Computed values

Ge₂NiTa₅Zr [#38] by DFT-PBEsol -> V/N 17 A^3/atom
Al₃Ga₂N₂P₃ [#1], Si incorporated on the Al sublattice (site 2 of 3), substituted fraction x = 1/9 by DFT-r2SCAN (remark: doubtful) -> substitution energy E_sub 1.5 eV
Cu₂Nb [#139] by optB86b-vdW (remark: doubtful: it includes the strain energy of another functional's geometry) -> formation enthalpy 0.1 eV/atom
RbGaSbH [P3m1], neutral Ne interstitial, 36-atom cell by DFT-HSE06 -> calculated max. energy gap near EF 1.384 eV, calculated HOMO-LUMO energy gap ΔEHL 1.384 eV
FePd4 [I4/m] by r2SCAN+SOC -> DOS within ~0.2 eV of EF 0.846 states/eV per atom, maximum spin magnetic moment on a single atom 3.476 μ_B, magnitude of the largest atomic orbital magnetic moment 0.057 μ_B
AlAu₅Pd₆ [#71] by r2SCAN+SOC -> DOS within ~0.4 eV of EF 0.374 states/eV per atom
KRhTe2 [P-3m1] by HSE03+SOC -> calculated band gap Eg 0.5 eV
AgMnO₂(010) [#12], thickness t = 8.6 Å by DFT-HSE06 (remark: not the ground state) -> maximum spin magnetic moment on a single atom 3.591 μ_B
InIr₄Y₅(110) [#123], thickness t = 4.7 Å by DFT-r2SCAN (remark: doubtful) -> DOS within ~0.2 eV of EF 0.514 states/eV per atom
Pt₂SSe₃ [#6], two-dimensional (2D) nanosheet, 1L by DFT (LDA) (remark: doubtful: it includes the strain energy of another functional's geometry) -> formation enthalpy -0.3 eV/atom
Bi₃La [#139] by DFT-PBEsol -> DOS within ~0.2 eV of EF 0.699 states/eV per atom, mean Fermi speed 6.649 10⁵ m/s
Mo₃Pt₂W₃ [#115], neutral Pt-site vacancy (next to 8 Mo and 4 W), 32-atom simulation cell, with respect to the elemental phases by SCAN (remark: doubtful: it includes the strain energy of another functional's geometry) -> formation energy 5.0 eV
FeGe₃V₄(101) [#140], thickness t = 8.5 Å by DFT-PBEsol -> surface energy 2.0 J/m²
chalcopyrite zinc germanium arsenide [#122], Na incorporated on the Zn sublattice, substituted fraction x = 1/8 by DFT-PBEsol -> substitution energy E_sub 1.4 eV
MgO₆Si₂Sn [#146] by DFT (LDA) -> reciprocal of the direction-averaged inverse hole effective mass 1.207 m0
S₇Se₃Sn₄Zr [#156], neutral interstitial S, 45-atom simulation cell, with respect to the elemental phases by rVV10 -> formation energy 0.8 eV
Bi2TeO5 [Aem2] by rVV10 -> calculated max. energy gap near EF 2.127 eV, calculated HOMO-LUMO energy gap ΔEHL 2.127 eV; vs lab value: band gap = 3.21 eV
Ir₃Mg₂Zr(010) [#65], thickness t = 6.7 Å by DFT-PBEsol -> WF 4.6 eV
BeN₂OSr₃(110) [#123], thickness t = 13.2 Å by DFT-PBEsol -> EA 1.9 eV
NbWMoS6 [P3m1], neutral S-on-W antisite, 36-atom cell, from the pure elements by r2SCAN+D3(BJ) -> formation energy 6.5 eV
MgCuO2 [Cmme] by DFT-r2SCAN -> cell length a 6.026 Å, lattice parameter b 8.224 Å, unit-cell edge length c 3.023 Å
Cu4Mg2SiGeSe8 [Amm2] by DFT-r2SCAN -> formation enthalpy -0.6 eV/atom
Ga₂Nb₅Sb [#140], neutral interstitial Nb, 32-atom simulation cell, with respect to the elemental phases by SOGGA (remark: doubtful: it includes the strain energy of another functional's geometry) -> formation energy 4.2 eV
Na₂P₂Th(112̄0) [#164], thickness t = 10.9 Å by DFT-r2SCAN -> calculated band gap Eg 1.3 eV
Rb2ZrCl2I4 [C2/m], (001) surface, 19.2 Å film by DFT-HSE06 -> EA 3.3 eV
AlGa₂P₃Si₃ [#8] by DFT-HSE06 -> formation enthalpy -0.4 eV/atom
CuPt-ordered AsGa₂P(112̄0), thickness t = 3.9 Å by DFT-r2SCAN -> valence band maximum below the vacuum level 5.6 eV
AgF₆Na₂Sc [#146], neutral Na-site vacancy (site 2 of 2), 30 atoms per supercell by DFT-r2SCAN -> net spin magnetization integrated over the cell 1 μ_B, maximum spin magnetic moment on a single atom 0.571 μ_B
Cu3Nb2O8 [P-1], Ce substituting for Nb, 1 in 4 by DFT-r2SCAN (remark: not the ground state; doubtful) -> substitution energy E_sub 0.2 eV
AgInMgSe₃(010) [#8], thickness t = 6.4 Å by DFT-r2SCAN -> valence band maximum below the vacuum level 5.7 eV
Co₂HfSc(110) [#123], thickness t = 8.8 Å by DFT-r2SCAN -> surface energy 2.1 J/m²
Nb₂Ta₄W [#8] by WC -> DOS within ~0.4 eV of EF 1.185 states/eV per atom